Simulation summary

Experimentally, ZnCu (Pm-3m) has a shear modulus of 36.9 GPa (298 K, Hill average of single-crystal elastic constants, ultrasonic), a C11 of 129.1 GPa (experiment) and a C12 of 109.7 GPa (298 K, adiabatic). Experimentally, ZnCu (bcc) has a Young's modulus of 98.067 GPa (polycrystal). DFT (PBE) gives beta′-ZnCu an electronic density of states near the Fermi level (within about 0.2 eV) of 0.252 states/eV per atom, an average Fermi velocity of 12.85 10⁵ m/s, a modulus of rigidity (Hill average) of 33.31 GPa, a polycrystalline Young's modulus (Hill) of 91.07 GPa, a c11 of 122.7 GPa and a c12 of 110.1 GPa.
Measurements on unstrained La2In (P63/mmc) find a = 5.636, c = 7.065 Å (powder). DFT (r2SCAN) gives La2In [P63/mmc] (+2% biaxial strain in the (0001) plane) a unit cell dimension a of 5.750 Å, a c of 7.079 Å, a mass per unit volume of 6.433 g/cm^3, an average nearest-neighbour interatomic distance of 3.393 Å, a smallest first-neighbour distance of indium of 3.320 Å and a longest In bond length in the first coordination shell of 3.762 Å.
LAK gives PbHfSr2O6 [Fm-3m, No. 225] (fixed Sr2TiPbO6 cell) (remark: doubtful) an effective mass of electrons of 0.41 m0.
WC gives Co2Ir [Immm, No. 71] (remark: doubtful: it includes the strain energy of another functional's geometry) an E_f of 0.06 eV atom⁻¹.
Experimentally, GaN (phase not stated) at ambient pressure has a hole mass of 0.6 m_e (4 K). optB88-vdW gives beta-gallium mononitride (at 3 GPa) a hole effective mass (harmonic mean over directions) of 0.347 m0.
DFT (PBEsol) predicts that NaSb [P4/mmm, No. 123] (+2% biaxial strain in (001), no Poisson relaxation) has a lowest zone-centre optic mode frequency (negative when imaginary) of 105.0 cm⁻¹.
DFT (PBE) gives Al3Ga3As5Sb [P3m1, No. 156] (under biaxial strain of +1.5% in the (10-10) plane) a calculated energy band gap of 0.00 eV.
PET-OMAD-S (machine-learned potential) predicts that AlW4C3 [P63/mmc, No. 194] has an E_f of 0.09 eV atom⁻¹.
rSCAN gives TiLi5P3 [C2/c, No. 15] (remark: doubtful: it includes the strain energy of another functional's geometry) an E_f of -0.88 eV atom⁻¹.
DFT (r2SCAN) gives MgZnSi2O6 [C2/c] (+2.25% shear strain between [100] and [010]) an effective mass of electrons of 0.47 m0.
rev-vdW-DF2 predicts that B3N2Sb [P31m, No. 157] has a volume of 13.8 Å³/atom.
GW (G0W0 from PBE) gives ZnMg3O4 [P4/mmm, No. 123] (at 20 GPa) a calculated direct band gap of 6.795 eV.
DFT (PBEsol) predicts that Fe3N4 [Fd-3m, No. 227] has a net magnetic moment μ of 0.42 Bohr magnetons per atom.
WC predicts that cubic Laves phase Rh2Ca (at 2.5 GPa) has a volume of 17.1 Å³/atom.
rev-vdW-DF2 gives MoVSe3Te [P3m1, No. 156] an E_f of -0.58 eV atom⁻¹.
optB86b-vdW gives AlAgAu4La2 [R-3m, No. 166] an electronic density of states near the Fermi level (within about 0.2 eV) of 0.512 states/eV per atom.